DFT results

MgSiN2 [P3m1], on the lattice of MgGeN2; PET-MAD-S 1.6 (machine-learned potential) (remark: without LO-TO splitting); top optical phonon: 1003 cm⁻¹ [experiment: unstrained MgSiN2 (wurtzite-derived orthorhombic, Pna21): highest zone-centre phonon = 1026 cm⁻¹ (powder, Raman)]
CaGa2As2 [R-3m, #166], under uniaxial strain of +2% in the [11-20] direction; r2SCAN (remark: without LO-TO splitting); top optical phonon: 284 cm⁻¹
CuInSe2 [P-4m2], +2% biaxial strain in the (001) plane; PET-OMat-S (machine-learned potential) (remark: without LO-TO splitting); top optical phonon: 190 cm⁻¹ [experiment: unstrained CuInSe2 (I-42d): highest zone-centre phonon = 212 cm⁻¹ (unpolarised far-infrared reflectivity)]
Be3InPBi2 [P-6m2, #187]; MACE-MPA-0 (machine-learned potential) (remark: doubtful: it relaxed to a cell whose proportions differ from the given one's by over 8%; without LO-TO splitting); top optical phonon: 493 cm⁻¹
GaBP2 [P3m1], -1% biaxial strain in the (0001) plane; LDA (remark: without LO-TO splitting); top optical phonon: 725 cm⁻¹
BaPbHf2O6 [P4/mmm]; MACE-MPA-0 (machine-learned potential) (remark: without LO-TO splitting); top optical phonon: 737 cm⁻¹
LaZnSb2 [P4/nmm, #129]; LDA (remark: without LO-TO splitting); top optical phonon: 159 cm⁻¹
InS, two-dimensional crystal; CHGNet 0.3.0 (machine-learned potential) (remark: without LO-TO splitting); top optical phonon: 198 cm⁻¹
aragonite-type LaBO3, P = 1.5 GPa; SevenNet-0 (machine-learned potential) (remark: without LO-TO splitting); top optical phonon: 1328 cm⁻¹
HfZrSe4, two-dimensional crystal; PBE (remark: without LO-TO splitting); top optical phonon: 239 cm⁻¹
C11b MoSi2, under uniaxial strain of +1.2% in the [001] direction; PBE (remark: without LO-TO splitting); top optical phonon: 405 cm⁻¹ [experiment: unstrained MoSi2 (I4/mmm): highest zone-centre phonon = 440 cm⁻¹ (Raman scattering)]
h-BN [P63/mmc]; LDA (remark: without LO-TO splitting); top optical phonon: 1398 cm⁻¹ [experiment: highest zone-centre phonon = 1370 cm⁻¹ (hexagonal, Lorentz oscillator parameters from literature infrared data)]
Au2PbCO [Amm2, #38]; MACE-MPA-0 (machine-learned potential) (remark: doubtful: it relaxed to a cell whose proportions differ from the given one's by over 8%; without LO-TO splitting); top optical phonon: 865 cm⁻¹
GaBSb2 [R3m, #160]; SevenNet-0 (machine-learned potential) (remark: without LO-TO splitting); top optical phonon: 485 cm⁻¹
zinc-blende GaAs [F-43m, #216], biaxial ε_∥ = +2%, (110) plane; PBE+D3 (remark: without LO-TO splitting); top optical phonon: 253 cm⁻¹ [experiment: unstrained GaAs (F-43m): highest zone-centre phonon = 269.1 cm⁻¹ (polycrystal, 295 K, micro-Raman)]
Rb2PdC2 [P-3m1, #164]; PBE (remark: without LO-TO splitting); top optical phonon: 1827 cm⁻¹ [experiment: highest zone-centre phonon = 1842 cm⁻¹ (powder, Raman)]
Li3Ag [Fm-3m], +2.4% biaxial strain in the (001) plane, other dimensions held; BLYP (remark: without LO-TO splitting); top optical phonon: 367 cm⁻¹
4H-SiC, P = 4 GPa; PBEsol (remark: without LO-TO splitting); top optical phonon: 923 cm⁻¹ [experiment: SiC (3-layer polytype, F-43m) at ambient pressure: highest zone-centre phonon = 795 cm⁻¹ (Raman)]
Cd3Hg2S3Se2 [R3m, #160], (0001) in-plane biaxial strain of -1.5%, no out-of-plane cell relaxation; PBE (remark: without LO-TO splitting); top optical phonon: 278 cm⁻¹
Fe3Co2Pt [P-3m1, #164]; PET-OMat-S (machine-learned potential) (remark: without LO-TO splitting); top optical phonon: 258 cm⁻¹
Ti2IrRuSi4 [Pm, #6]; PET-OMat-S (machine-learned potential) (remark: without LO-TO splitting); top optical phonon: 463 cm⁻¹
zinc-blende GaN; PBE (remark: without LO-TO splitting); top optical phonon: 518 cm⁻¹ [experiment: highest zone-centre phonon = 552 cm⁻¹]
BiSbSe2Te, sheet, +3% biaxial strain in its plane; PBEsol (remark: without LO-TO splitting); top optical phonon: 173 cm⁻¹
SnSi3 [Fmm2], +0.75% biaxial strain in the (010) plane; PBEsol (remark: without LO-TO splitting); top optical phonon: 472 cm⁻¹